Computed values

Compound; Symmetry; System; lab value; Method; Remark; Result
VCl3; -; sheet; -; LDA+U; -; EA 5.4 eV
AlCo5; P4/mmm, tetragonal; -; -; DFT-LDA; -; total magnetic moment per atom 1.1 μB per atom
Ag7Cu; Pmmm; -; -; EAM (force field); -; cell volume per atom 16 Å^3/atom
Cu4PtCo2; Imm2, orthorhombic; -; -; SevenNet-l3i5 (machine-learned potential); -; "isotropic shear modulus μ (Hill approximation) 57.98 GPa; E_VRH 158.2 GPa; ν_H 0.365; polycrystalline longitudinal sound velocity 4.962 km s⁻¹; aggregate shear-wave velocity V_S 2.290 km s⁻¹; Debye temperature (elastic) 333.9 K"
Zn5HgS5Se; P3m1, trigonal; -; -; HSE06 hybrid DFT; -; "computed lowest direct band-gap energy E_dir 2.057 eV; median optical transition energy E_med 7.226 eV"
Cu6BiSbSe8; Amm2; +2.4% biaxial strain in the (001) plane; -; PET-MAD-S 1.6 (machine-learned potential); -; cell volume per atom 23 Å^3/atom
CaAu4Bi2; R-3m; -; -; SOGGA; -; computed E_g 0.0 eV
PtCoMnMg; P-42m, tetragonal; +2% biaxial strain parallel to (100); -; DFT (PBEsol); -; total magnetic moment per atom 1.1 μB per atom
Pb2Ge3HgTe6; C2/m, monoclinic; fixed Pb2Sn3HgTe6 cell; -; r2SCAN meta-GGA; -; "mean nearest-neighbour (NN) spacing 3.035 angstrom; average distance from the Ge site to its 6 nearest neighbors 3.104 angstrom"
Al4Cu3CoTa4; Amm2, orthorhombic; -; -; r2SCAN meta-GGA; -; D(E) averaged from about 0.4 eV below to about 0.4 eV above E_F 0.682 states/eV per atom
In2Sc2La3N7; I4/mmm, tetragonal; -; -; DFT (PBEsol); -; D(E) averaged from about 0.4 eV below to about 0.4 eV above E_F 0.069 states/eV per atom
In2Rh; Fm-3m, cubic; -; -; LDA+SOC; -; computed E_g 0.0 eV
Cu5Ti; F-43m, cubic; +1.5% [110] uniaxial strain; -; WC; -; D(E) averaged from about 0.2 eV below to about 0.2 eV above E_F 0.709 states/eV per atom
CsCoS2; Immm; -; -; PET-OMat-S (machine-learned potential); doubtful: it relaxed to a cell whose proportions differ from the given one's by over 8%; formation energy -0.7 eV/atom
NiGeO3; R-3, rhombohedral; -; -; SevenNet-0 (machine-learned potential); -; "isotropic shear modulus μ (Hill approximation) 67.91 GPa; E_VRH 180.0 GPa; ν_H 0.325; polycrystalline longitudinal sound velocity 6.625 km s⁻¹; aggregate shear-wave velocity V_S 3.372 km s⁻¹; Debye temperature (elastic) 522.7 K"
BiBa2AsO6; Fm-3m, cubic; -; -; MACE-MPA-0 (machine-learned potential); -; lowest ω_opt(Γ) (< 0 if imaginary) 23.02 1/cm
Cu3Rh2Mo3; R32, rhombohedral; -; -; r2SCAN meta-GGA; -; cell volume per atom 14 Å^3/atom
Mo3S2Te4; P3m1; at 3 GPa; -; sX-LDA; -; computed E_g 0.0 eV
CoTiGe; P-62m, hexagonal; +1.6% strain along [0001], no Poisson relaxation; -; DFT (PBEsol); -; computed E_g 0.0 eV
Ni5Zn; Cmmm, orthorhombic; -; -; DFT (PBEsol); -; "isotropic shear modulus μ (Hill approximation) 90.84 GPa; E_VRH 238.2 GPa; ν_H 0.311; polycrystalline longitudinal sound velocity 5.973 km s⁻¹; aggregate shear-wave velocity V_S 3.128 km s⁻¹; Debye temperature (elastic) 472.8 K"
Co5WCr2; Cmmm, orthorhombic; -; -; PBEsol+SOC; doubtful; "D(E) averaged from about 0.2 eV below to about 0.2 eV above E_F 1.305 states/eV per atom; maximum site-projected spin moment 1.087 μB; magnitude of the largest atomic orbital magnetic moment 0.062 μB"
Ni3Ag2In; C2; at 10 GPa; -; PBEsol+DMFT; -; "largest paramagnetic-state d-shell local moment at long times 0.206 μB; largest instantaneous d-shell moment m_inst 0.981 μB; mass enhancement factor 1.762"
Y2NdO4Cl; P4/mmm, tetragonal; -; -; DFT (PBEsol); -; total magnetic moment per atom 0.4 μB per atom
Cu2MgSiSSe3; Cm, monoclinic; -; -; DFT-LDA; doubtful: it includes the strain energy of another functional's geometry; formation energy -0.6 eV/atom
Al3RuHf2; P63/mmc, hexagonal; -; -; DFT (PBEsol); -; "D(E) averaged from about 0.4 eV below to about 0.4 eV above E_F 0.756 states/eV per atom; isotropic shear modulus μ (Hill approximation) 93.30 GPa; E_VRH 232.6 GPa; elastic constant C11 257.7 GPa; elastic constant C12 97.49 GPa; elastic constant C13 95.05 GPa"
CuSe; C2/m, monoclinic; -; CuSe (P63/mmc): formation enthalpy -39.5 kJ/mol (298 K); DFT-LDA; doubtful: it relaxed to a cell whose proportions differ from the given one's by over 8%; formation energy -0.1 eV/atom
Y3Sc3Ga2N8; R3m; -; -; HISS+SOC; -; computed E_g 1.8 eV
C26H8Br2F14N2O4; P-1; at 0.5 GPa; -; rVV10; -; computed E_g 1.7 eV
PtGeTe; Pca21; -; -; MACE-MPA-0 (machine-learned potential); -; formation energy -0.5 eV/atom
wolframite InTaO4; P2/c; -3% uniaxial strain along [100], other dimensions held; unstrained InTaO4 (P2/c): highest zone-centre phonon 829 cm⁻¹ (powder, Raman scattering); DFT (PBEsol); without LO-TO splitting; highest-frequency Γ mode without LO–TO splitting 834 1/cm
Cr3Sn; Pm-3n; -; -; mTASK; -; D(E) averaged from about 0.2 eV below to about 0.2 eV above E_F 0.854 states/eV per atom
NbS2; C2/m; -; -; TASK; -; D(E) averaged from about 0.4 eV below to about 0.4 eV above E_F 0.500 states/eV per atom